DFT results

- Ca3 O1 Si1 (Imma): HSE06@PBE computed lowest direct band-gap energy E_dir 0.807 eV; vs observed: band gap 0.87 eV (powder, diffuse reflectance)
- MgZnF4 (P-421m): PBE0@PBE computed lowest direct band-gap energy E_dir 8.352 eV
- zinc-blende GaN (F-43m): GW (G₀W₀@PBE) computed lowest direct band-gap energy E_dir 2.769 eV; vs observed: band gap 3.3 eV (zincblende, 0 K, direct)
- Mo2 O11 Ta2 (R3̄m), pressure: 2 GPa: LDA computed lowest direct band-gap energy E_dir 2.550 eV
- Al2 Mg1 Se4, sheet: r²SCAN computed lowest direct band-gap energy E_dir 1.973 eV
- Br1 In2 P1 (Pmn2₁): HSE06@PBE computed lowest direct band-gap energy E_dir 1.420 eV
- S1 Sb2 Se1 Te1 (R3m), +1.5% (0001) biaxial strain: LDA computed lowest direct band-gap energy E_dir 0.486 eV
- Ga1 In1 O3 (R3̄), uniaxially strained by -2.4% along [11̄00], zero transverse strain: HSE06 computed lowest direct band-gap energy E_dir 3.420 eV; vs observed: unstrained Ga1 In1 O3 (β-Ga2O3 type, C2/m): band gap 3.3 eV (approximate)
- KScZr2O6 (P4/mmm): r²SCAN computed lowest direct band-gap energy E_dir 2.355 eV
- KCaCO3F (P-6m2), -1% biaxial strain in the (0001) plane: revTPSS computed lowest direct band-gap energy E_dir 4.859 eV
- Na1 Nb1 S2 (P6₃/mmc), +3% (101̄0) biaxial strain: r²SCAN computed lowest direct band-gap energy E_dir 1.384 eV
- Bi2 O1 Sr4 (I4/mmm): HSE06@PBE computed lowest direct band-gap energy E_dir 1.619 eV